{"compound": "monoclinic Se2SiO6", "space_group": "P2_1/c", "method": "LDA", "unit-cell edge length a [Å]": 4.905, "lattice constant b [Å]": 6.485, "c-axis length [Å]": 8.482, "ρ [g/cc]": 4.199, "average nearest-neighbour interatomic distance [Å]": 1.732, "conventional unit cell angle β [degrees]": 124.2}
{"compound": "Li2TaNbO6", "space_group": "R3", "method": "PBE", "unit-cell edge length a [Å]": 5.250, "c-axis length [Å]": 14.47, "ρ [g/cc]": 5.534, "average nearest-neighbour interatomic distance [Å]": 1.959, "shortest Nb–neighbor distance in the first coordination shell [Å]": 1.901, "first-shell Nb bond distance (max.) [Å]": 2.139}
{"compound": "Mo3Ru3P2", "space_group": "Pm", "system": "at 4 GPa", "method": "PBEsol", "unit-cell edge length a [Å]": 5.018, "lattice constant b [Å]": 2.941, "c-axis length [Å]": 7.488, "ρ [g/cc]": 9.811, "average nearest-neighbour interatomic distance [Å]": 2.417, "shortest Ru–neighbor distance in the first coordination shell [Å]": 2.298}
{"compound": "tetragonal GaInAl2N4", "space_group": "P4/mmm", "system": "at p = 2 GPa", "method": "PBEsol", "unit-cell edge length a [Å]": 3.031, "c-axis length [Å]": 8.506, "ρ [g/cc]": 6.258, "average nearest-neighbour interatomic distance [Å]": 2.035, "shortest N–neighbor distance in the first coordination shell [Å]": 1.996, "first-shell N bond distance (max.) [Å]": 2.257}
{"compound": "trigonal PtSeTe", "space_group": "P3m1", "method": "PBE+D3(BJ)", "unit-cell edge length a [Å]": 3.918, "c-axis length [Å]": 4.889, "ρ [g/cc]": 10.26, "average nearest-neighbour interatomic distance [Å]": 2.609, "shortest Se–neighbor distance in the first coordination shell [Å]": 2.588, "first-shell Se bond distance (max.) [Å]": 2.588}
{"compound": "orthorhombic PdAuBi8", "space_group": "C222", "system": "under biaxial strain of -2% in the (100) plane", "method": "r2SCAN", "unit-cell edge length a [Å]": 6.814, "lattice constant b [Å]": 12.60, "c-axis length [Å]": 6.688, "ρ [g/cc]": 11.42, "average nearest-neighbour interatomic distance [Å]": 2.937, "shortest Au–neighbor distance in the first coordination shell [Å]": 2.996}
{"compound": "cubic strontium tin oxide", "system": "at p = 5 GPa", "method": "PBEsol", "unit-cell edge length a [Å]": 4.016, "ρ [g/cc]": 6.521, "average nearest-neighbour interatomic distance [Å]": 2.174, "shortest Sr–neighbor distance in the first coordination shell [Å]": 2.840, "first-shell Sr bond distance (max.) [Å]": 2.840, "dilatation ΔV/V [%]": -2.895, "experimental value": "SrSnO3 (orthorhombic, Pnma) at ambient pressure: density = 6.56 g/cm³ (powder, X-ray density)"}
{"compound": "trigonal MgBe2N2", "space_group": "P-3m1", "method": "PBEsol", "unit-cell edge length a [Å]": 2.940, "c-axis length [Å]": 5.066, "ρ [g/cc]": 3.081, "average nearest-neighbour interatomic distance [Å]": 1.851, "experimental value": "a = 2.955, c = 5.088 Å (diffraction)"}
{"compound": "skippenite (Bi2Se2Te)", "space_group": "R-3m", "method": "PBE+D3(BJ)", "unit-cell edge length a [Å]": 4.228, "c-axis length [Å]": 28.88, "ρ [g/cc]": 7.838, "average nearest-neighbour interatomic distance [Å]": 2.946, "shortest Bi–neighbor distance in the first coordination shell [Å]": 2.877, "first-shell Bi bond distance (max.) [Å]": 3.221, "experimental value": "a = 4.183, c = 29.12 Å (skippenite), density = 7.94 g/cm³ (skippenite, calculated from X-ray cell)"}
{"compound": "tetragonal Fe3CoMnNi", "space_group": "P4mm", "method": "LDA", "unit-cell edge length a [Å]": 2.398, "c-axis length [Å]": 10.32, "ρ [g/cc]": 9.516, "average nearest-neighbour interatomic distance [Å]": 2.396, "shortest Ni–neighbor distance in the first coordination shell [Å]": 2.398, "first-shell Ni bond distance (max.) [Å]": 2.448}
{"compound": "monoclinic lithium metahafnate (Li2HfO3)", "space_group": "C2/m", "system": "under biaxial strain of +3% in the (001) plane", "method": "LDA", "unit-cell edge length a [Å]": 9.621, "lattice constant b [Å]": 4.247, "c-axis length [Å]": 3.119, "ρ [g/cc]": 6.263, "average nearest-neighbour interatomic distance [Å]": 2.005, "shortest O–neighbor distance in the first coordination shell [Å]": 1.960, "experimental value": "unstrained Li2HfO3 (Cc): density = 6.54 g/cm³ (directly measured, not X-ray density)"}
{"compound": "4H-carborundum", "space_group": "P6_3mc", "system": "uniaxial [1-100] strain of +1.6%", "method": "PBEsol", "unit-cell edge length a [Å]": 3.113, "c-axis length [Å]": 10.06, "ρ [g/cc]": 3.186, "average nearest-neighbour interatomic distance [Å]": 1.890, "shortest Si–neighbor distance in the first coordination shell [Å]": 1.889, "first-shell Si bond distance (max.) [Å]": 1.903, "experimental value": "unstrained SiC (4-layer polytype, P63mc): density = 3.2 g/cm³ (ceramic, sintered, mixed 4H/6H, powder with 1.69 wt% O); unstrained SiC (4H, P63mc): a = 3.08 Å (may contain about 1 at% Al, X-ray diffraction)"}
{"compound": "alpha-germanium(II) sulfide", "method": "rev-vdW-DF2", "unit-cell edge length a [Å]": 10.57, "lattice constant b [Å]": 3.686, "c-axis length [Å]": 4.277, "ρ [g/cc]": 4.174, "average nearest-neighbour interatomic distance [Å]": 2.460, "experimental value": "a = 10.44, b = 3.65, c = 4.3 Å (diffraction, on the paper's own axes), density = 4.24 g/cm³ (orthorhombic)"}
{"compound": "fcc elemental tin", "system": "uniaxial [111] strain of -2.4%", "method": "PBEsol", "remark": "doubtful: the k-mesh, or the interpolation on it, may be too coarse", "unit-cell edge length a [Å]": 4.742, "ρ [g/cc]": 7.402, "average nearest-neighbour interatomic distance [Å]": 3.312, "shortest Sn–neighbor distance in the first coordination shell [Å]": 3.312, "first-shell Sn bond distance (max.) [Å]": 3.393, "mean transverse strain ε_trans [%]": 1.272, "experimental value": "unstrained Sn (phase not stated): density = 7.3 g/cm³ (293 K, higher of two allotrope values)"}
{"compound": "cubic cadmium osmate (Cd2Os2O7)", "space_group": "Fd-3m", "method": "PBEsol", "unit-cell edge length a [Å]": 10.16, "ρ [g/cc]": 9.078, "average nearest-neighbour interatomic distance [Å]": 1.999, "experimental value": "a = 10.165 Å (pyrochlore, single crystal, 295 K, single-crystal X-ray diffraction)"}
{"compound": "monoclinic Ag3In3SnSb", "space_group": "Pm", "system": "under biaxial strain of +1.2% in the (010) plane", "method": "r2SCAN", "unit-cell edge length a [Å]": 5.734, "lattice constant b [Å]": 4.458, "c-axis length [Å]": 7.529, "ρ [g/cc]": 7.839, "average nearest-neighbour interatomic distance [Å]": 2.840, "shortest Sb–neighbor distance in the first coordination shell [Å]": 2.850}
{"compound": "α-quartz SiO2", "space_group": "P3121", "system": "-3% biaxial strain in the (0001) plane", "method": "PBEsol", "unit-cell edge length a [Å]": 4.810, "c-axis length [Å]": 5.486, "ρ [g/cc]": 2.724, "average nearest-neighbour interatomic distance [Å]": 1.619, "shortest O–neighbor distance in the first coordination shell [Å]": 1.619, "first-shell O bond distance (max.) [Å]": 1.625, "experimental value": "unstrained SiO2 (α-quartz, P3221): a = 4.914, c = 5.405 Å; unstrained SiO2 (β-quartz (low-temperature, trigonal), P3121): density = 2.65 g/cm³ (298 K)"}
{"compound": "trigonal WAlN2", "space_group": "P3m1", "method": "PBE", "unit-cell edge length a [Å]": 2.997, "c-axis length [Å]": 5.803, "ρ [g/cc]": 8.786, "average nearest-neighbour interatomic distance [Å]": 1.908, "shortest Al–neighbor distance in the first coordination shell [Å]": 1.851, "first-shell Al bond distance (max.) [Å]": 1.885}
{"compound": "monoclinic Ru2CoNiSi8", "space_group": "Cm", "system": "uniaxial [001] strain of -3%", "method": "r2SCAN", "unit-cell edge length a [Å]": 12.58, "lattice constant b [Å]": 3.803, "c-axis length [Å]": 6.764, "ρ [g/cc]": 5.609, "average nearest-neighbour interatomic distance [Å]": 2.289, "shortest Ni–neighbor distance in the first coordination shell [Å]": 2.268}
{"compound": "monoclinic SrCrSi3O9", "space_group": "Cc", "method": "PBE+U", "unit-cell edge length a [Å]": 11.36, "lattice constant b [Å]": 6.536, "c-axis length [Å]": 9.825, "conventional unit cell angle β [degrees]": 90.60}
{"compound": "rhombohedral SnAl2GeO6", "space_group": "R3", "system": "under biaxial strain of +1.2% in the (0001) plane", "method": "PBEsol", "unit-cell edge length a [Å]": 5.164, "c-axis length [Å]": 13.54, "ρ [g/cc]": 5.437, "average nearest-neighbour interatomic distance [Å]": 1.948, "shortest Sn–neighbor distance in the first coordination shell [Å]": 2.318, "first-shell Sn bond distance (max.) [Å]": 2.318}
{"compound": "cubic titanium(IV) oxide (TiO2)", "space_group": "Fd-3m", "method": "LDA", "unit-cell edge length a [Å]": 8.292, "ρ [g/cc]": 1.861, "average nearest-neighbour interatomic distance [Å]": 1.795, "shortest O–neighbor distance in the first coordination shell [Å]": 1.795, "first-shell O bond distance (max.) [Å]": 1.795, "experimental value": "TiO2 (tetragonal): density = 4.26 g/cm³ (colourless tetragonal form)"}
{"compound": "tetragonal HfZrN2", "space_group": "P4/nmm", "system": "under biaxial strain of -2.4% in the (110) plane", "method": "PBEsol", "unit-cell edge length a [Å]": 3.173, "c-axis length [Å]": 17.70, "ρ [g/cc]": 11.10, "average nearest-neighbour interatomic distance [Å]": 2.193, "shortest Zr–neighbor distance in the first coordination shell [Å]": 2.205, "first-shell Zr bond distance (max.) [Å]": 2.283}
{"compound": "tetragonal BaNiS2", "space_group": "P4/nmm", "system": "uniaxial [110] strain of -2%", "method": "PBEsol", "unit-cell edge length a [Å]": 4.306, "c-axis length [Å]": 8.788, "ρ [g/cc]": 5.303, "average nearest-neighbour interatomic distance [Å]": 2.463, "shortest Ba–neighbor distance in the first coordination shell [Å]": 3.035, "first-shell Ba bond distance (max.) [Å]": 3.598, "experimental value": "unstrained BaNiS2 (tetragonal layered, edge-sharing NiS5 pyramids, P4/nmm): a = 4.44, c = 8.897 Å (single crystal, single-crystal x-ray diffraction); unstrained BaNiS2 (tetragonal, P4/nmm): density = 4.94 g/cm³ (single crystal, directly measured density)"}
{"compound": "orthorhombic Sr2CaF6", "space_group": "Immm", "system": "under biaxial strain of +2.4% in the (001) plane", "method": "PBEsol", "unit-cell edge length a [Å]": 4.094, "lattice constant b [Å]": 5.793, "c-axis length [Å]": 11.71, "ρ [g/cc]": 3.937, "average nearest-neighbour interatomic distance [Å]": 2.409, "shortest F–neighbor distance in the first coordination shell [Å]": 2.365}
{"compound": "hexagonal niobium monophosphide (NbP)", "space_group": "P-6m2", "system": "under biaxial strain of +0.5% in the (0001) plane", "method": "PBEsol", "unit-cell edge length a [Å]": 3.307, "c-axis length [Å]": 3.308, "ρ [g/cc]": 6.565, "average nearest-neighbour interatomic distance [Å]": 2.526, "shortest P–neighbor distance in the first coordination shell [Å]": 2.526, "first-shell P bond distance (max.) [Å]": 2.526, "experimental value": "unstrained NbP (tetragonal, I41md): density = 6.5 g/cm³ (298 K)"}
{"compound": "orthorhombic HfZrMo2O8", "space_group": "C222", "method": "PBEsol", "unit-cell edge length a [Å]": 5.542, "lattice constant b [Å]": 10.44, "c-axis length [Å]": 5.542, "ρ [g/cc]": 6.109, "average nearest-neighbour interatomic distance [Å]": 2.020}
{"compound": "MnP-type nickel monosilicide", "system": "under biaxial strain of +1.6% in the (001) plane", "method": "PBEsol", "unit-cell edge length a [Å]": 5.171, "lattice constant b [Å]": 3.433, "c-axis length [Å]": 5.423, "ρ [g/cc]": 5.988, "average nearest-neighbour interatomic distance [Å]": 2.279, "shortest Si–neighbor distance in the first coordination shell [Å]": 2.279, "experimental value": "NiSi (Pnma): a = 5.186, b = 3.331, c = 5.625 Å (powder X-ray diffraction, on the paper's own axes); unstrained NiSi (Pnma): density = 5.927 g/cm³ (X-ray)"}
{"compound": "hexagonal MoCoSi", "space_group": "P-62m", "method": "PBE", "unit-cell edge length a [Å]": 6.031, "c-axis length [Å]": 3.625, "ρ [g/cc]": 7.984, "average nearest-neighbour interatomic distance [Å]": 2.379, "shortest Mo–neighbor distance in the first coordination shell [Å]": 2.508, "first-shell Mo bond distance (max.) [Å]": 3.141}
{"compound": "orthorhombic WMo2Si6", "space_group": "C222", "system": "under biaxial strain of +0.75% in the (010) plane", "method": "PBEsol", "unit-cell edge length a [Å]": 4.614, "lattice constant b [Å]": 7.897, "c-axis length [Å]": 6.630, "ρ [g/cc]": 7.482, "average nearest-neighbour interatomic distance [Å]": 2.567, "shortest W–neighbor distance in the first coordination shell [Å]": 2.589}
{"compound": "cinnabar mercury(II) telluride", "method": "PBEsol", "unit-cell edge length a [Å]": 4.518, "c-axis length [Å]": 10.17, "ρ [g/cc]": 9.095, "average nearest-neighbour interatomic distance [Å]": 2.743, "experimental value": "HgTe (coloradoite, F-43m): density = 8.0855 g/cm³ (X-ray)"}
{"compound": "monoclinic Ti2PtPdSi4", "space_group": "Pm", "system": "at p = 7.5 GPa", "method": "r2SCAN", "unit-cell edge length a [Å]": 4.682, "lattice constant b [Å]": 3.722, "c-axis length [Å]": 6.461, "ρ [g/cc]": 7.516, "average nearest-neighbour interatomic distance [Å]": 2.405, "shortest Pd–neighbor distance in the first coordination shell [Å]": 2.396}